Calculated properties

| compound | symmetry | case | method | remark | result | measured |
|---|---|---|---|---|---|---|
| monoclinic Pb2NbO8Se2Cl | P21, no. 4 | r²SCAN-relaxed geometry | G0W0 from r2SCAN | - | calculated band gap 4.40 eV | Pb2NbO8Se2Cl (monoclinic): band gap 3.67 eV |
| α-V2O5 | - | - | PBE0 | - | V/N 13.8 Å3/atom | volume 12.91 Å³/atom (diffraction) |
| KTaO3 | Pm-3m | - | revPBE | - | ω_max(Γ) with LO-TO splitting 739 cm-1 | - |
| rock-salt KBr | Fm-3m, no. 225 | - | r2SCANh | - | calculated minimum vertical gap between the valence and conduction bands 5.69 eV | band gap 7.5 eV |
| NaCl-type SnTe | - | - | optB86b-vdW | too near zero to be told from an imaginary frequency | transverse optical phonon frequency at the Γ point 11.4 cm-1 | zone-centre TO phonon 3.2 meV (rock salt, 4 K) |
| HgIn2Te4 | I-42m | - | vdW-DF2 | - | ΔHf -0.25 eV atom⁻¹ | - |
| trigonal MgBr2 | P-3m1, no. 164 | - | r2SCAN+D3 | - | V/N 26.5 Å3/atom | - |
| HoVO4 | I41/amd | - | r2SCAN0 | - | unit-cell edge length a 7.050 Å; lattice constant c 6.220 Å | a = 7.06, c = 6.25 Å (diffraction) |
| monoclinic KClO3 | P21/m | - | r2SCAN meta-GGA | - | cohesive energy 2.94 eV atom⁻¹ | - |
| hexagonal TaB2 | - | - | DFT (PBE) | - | V/N 9.2 Å3/atom | volume 8.90 Å³/atom (diffraction) |
| Ba2YCu3O7 | Pmmm | - | BEEF-vdW | - | ΔHf -1.85 eV atom⁻¹ | formation enthalpy -2660 kJ/mol (solution calorimetry) |
| BaV6O11 | P63/mmc | - | revPBE | - | bulk modulus 173 GPa | - |
| orthorhombic ZnHo2BaO5 | Pnma, no. 62 | - | revPBE | - | static dielectric constant ε0 24.9 | static permittivity 17.2 (ceramic, at 9.8 GHz) |
| orthorhombic InLiS2 | - | - | r2SCAN meta-GGA | - | ΔHf -1.14 eV atom⁻¹ | - |
| rock-salt LaS | Fm-3m, no. 225 | - | AM05 | the same as without the splitting, since it is a metal in AM05 | ω_max(Γ) with LO-TO splitting 264 cm-1 | - |
| A15 AlNb3 | Pm-3n, no. 223 | - | PBE+D3 | - | m_spin(Nb) 0.00 Bohr magnetons | - |
| cubic Zr2Nd2O7 | Fd-3m, no. 227 | - | vdW-DF-cx | - | P-wave velocity 6.78 km s⁻¹; transverse sound velocity 3.77 km s⁻¹; θD 521 K | Debye temperature 514 K (pyrochlore, powder, calorimetric, heat capacity) |
| rhombohedral K2CaC2O6 | R-3m, no. 166 | - | rev-vdW-DF2 | - | C33 53.2 GPa; C44 12.6 GPa; C66 42.8 GPa | - |
| orthorhombic NiSO4 | Cmcm, no. 63 | - | AM05 | - | m_spin(Ni) 1.54 Bohr magnetons | ordered moment 2.1 μB (CrVO4 type, for Ni, neutron diffraction) |
| cubic TaYBa2O6 | Fm-3m, no. 225 | - | r2SCAN+rVV10 | - | cohesive energy 6.97 eV atom⁻¹ | - |
| pseudobrookite Ti2MgO5 | - | r²SCAN-relaxed geometry | DD-RSH-CAM | - | calculated band gap 5.93 eV | band gap 3.4 eV (pseudobrookite) |
| rhombohedral Tl2O | R-3m, no. 166 | - | rev-vdW-DF2 | - | V/N 23.5 Å3/atom | volume 22.51 Å³/atom (diffraction) |
| monoclinic YK3F6 | P21/c, no. 14 | - | vdW-DF-cx | - | unit-cell edge length a 6.319 Å; unit cell dimension b 6.604 Å; lattice constant c 10.944 Å; β 124.34 ° | a = 6.338, b = 6.543 Å (single crystal, single-crystal X-ray diffraction, on the paper's own axes) |
| CsCl-type IrLu | - | - | r2SCAN meta-GGA | - | magnetic moment per atom 0.03 Bohr magnetons per atom | - |